According to PBE, ordered Hf0.5Ti0.5Si2 in No. 38 (uniaxially strained by -1.5% along [001]) has an a-axis lattice constant of 3.630 Å, a cell parameter along the b axis of 3.632 Å, a cell parameter along the c axis of 13.95 Å, a volumetric mass density of 6.116 g/cm^3, an average nearest-neighbor distance of 2.545 Å and a minimum first-shell coordination distance d_min of Hf of 2.682 Å.
At the r2SCAN level, GaB4N5 in No. 160 shows an a-axis lattice constant of 2.684 Å, a cell parameter along the c axis of 33.28 Å, a volumetric mass density of 4.390 g/cm^3, an average nearest-neighbor distance of 1.569 Å, a minimum first-shell coordination distance d_min of N of 1.506 Å and a maximum first-shell N–neighbour separation r_max of 1.639 Å.
When CaMg2Bi2 (P-3m1) is measured, a = 4.733, c = 7.678 Å (CaAl2Si2 type, trigonal, 300 K, neutron powder diffraction) and the density is 5.8 g/cm³ (Al2CaSi2 type, direct density measurement). According to PBEsol, CaMg2Bi2 in No. 164 has an a-axis lattice constant of 4.733 Å, a cell parameter along the c axis of 7.598 Å, a volumetric mass density of 5.707 g/cm^3, an average nearest-neighbor distance of 2.987 Å, a minimum first-shell coordination distance d_min of Mg of 2.915 Å and a maximum first-shell Mg–neighbour separation r_max of 2.973 Å.
In experiments on MnPt3 (Pm-3m) at ambient pressure, a = 3.897 Å (diffraction). At the PBEsol level, L12 MnPt3 in Pm-3m (at 3 GPa) shows an a-axis lattice constant of 3.857 Å, a volumetric mass density of 18.53 g/cm^3, an average nearest-neighbor distance of 2.727 Å, a minimum first-shell coordination distance d_min of Mn of 2.727 Å, a maximum first-shell Mn–neighbour separation r_max of 2.727 Å and a ΔV/V_0 of -1.156 %.
At the PBE level, Ta2NbN3 in No. 8 (-1.6% equibiaxial strain in (001)) shows an a-axis lattice constant of 7.602 Å, a cell parameter along the b axis of 2.907 Å, a cell parameter along the c axis of 5.929 Å, a volumetric mass density of 12.86 g/cm^3, an average nearest-neighbor distance of 2.201 Å and a minimum first-shell coordination distance d_min of Ta of 2.197 Å.
At the PBE+D3(BJ) level, ordered NbWS0.5Se3.5 in No. 156 shows an a-axis lattice constant of 3.329 Å, a cell parameter along the c axis of 25.21 Å, a volumetric mass density of 7.811 g/cm^3, an average nearest-neighbor distance of 2.543 Å, a minimum first-shell coordination distance d_min of Se of 2.542 Å and a maximum first-shell Se–neighbour separation r_max of 2.579 Å.
At the LDA level, Sb2TiGaO6 in No. 87 (pressure: 12 GPa) shows an a-axis lattice constant of 5.223 Å, a cell parameter along the c axis of 7.748 Å, a volumetric mass density of 7.184 g/cm^3, an average nearest-neighbor distance of 2.007 Å and a ⟨d⟩ from the Ga site to its 6 NNs of 1.924 Å.
At the PBE level, yttrium oxyselenide (Y2O2Se) in No. 164 shows an a-axis lattice constant of 3.845 Å, a cell parameter along the c axis of 6.835 Å, a volumetric mass density of 5.480 g/cm^3, an average nearest-neighbor distance of 2.426 Å, a minimum first-shell coordination distance d_min of O of 2.287 Å and a maximum first-shell O–neighbour separation r_max of 2.291 Å.
According to PBEsol, HgSiBi2 in P3m1 (at 1.5 GPa) has an a-axis lattice constant of 4.492 Å, a cell parameter along the c axis of 7.496 Å, a volumetric mass density of 8.199 g/cm^3, an average nearest-neighbor distance of 2.709 Å, a minimum first-shell coordination distance d_min of Hg of 2.782 Å and a maximum first-shell Hg–neighbour separation r_max of 2.868 Å.
In the lab, Si2N2O (Cmc21) shows a = 8.871, b = 5.491, c = 4.85 Å (diffraction, on the paper's own axes). In the lab, unstrained Si2N2O (sinoite, Cmc21) shows a density of 2.84 g/cm³ (calculated density). According to PBE, sinoite (disilicon dinitride oxide) (uniaxially strained by +2% along [100]) has an a-axis lattice constant of 9.145 Å, a cell parameter along the b axis of 5.511 Å, a cell parameter along the c axis of 4.882 Å, a volumetric mass density of 2.704 g/cm^3, an average nearest-neighbor distance of 1.684 Å and a minimum first-shell coordination distance d_min of O of 1.650 Å.
At the PBE level, Sc8Zr3Fe4 in No. 225 shows an a-axis lattice constant of 13.19 Å.
In experiments on LiAg2In (Fm-3m), a = 6.57 Å (290 K, X-ray powder diffraction). According to PBEsol, Heusler LiAg2In has an a-axis lattice constant of 6.506 Å, a volumetric mass density of 8.140 g/cm^3 and an average nearest-neighbor distance of 2.817 Å.
According to PBEsol, Mn5Co4Ni in P4/mmm has an a-axis lattice constant of 2.826 Å, a cell parameter along the c axis of 14.09 Å, a volumetric mass density of 8.396 g/cm^3 and an average nearest-neighbor distance of 2.442 Å.
At the LDA level, a sheet of HfZrSe10 shows an a-axis lattice constant of 3.640 Å, a cell parameter along the b axis of 12.12 Å, an average nearest-neighbor distance of 2.539 Å and a vertical distance between the top and bottom atoms of 5.029 Å.
At the PBE level, CaCdAsI in No. 25 (pressure: 1 GPa) shows an a-axis lattice constant of 4.627 Å, a cell parameter along the b axis of 4.905 Å, a cell parameter along the c axis of 6.693 Å, a volumetric mass density of 3.873 g/cm^3 and an average nearest-neighbor distance of 2.759 Å.
At the PBE level, Ti4MoC5 in No. 166 shows an a-axis lattice constant of 3.060 Å, a cell parameter along the c axis of 37.74 Å, a volumetric mass density of 5.655 g/cm^3, an average nearest-neighbor distance of 2.164 Å, a minimum first-shell coordination distance d_min of Mo of 2.175 Å and a maximum first-shell Mo–neighbour separation r_max of 2.175 Å.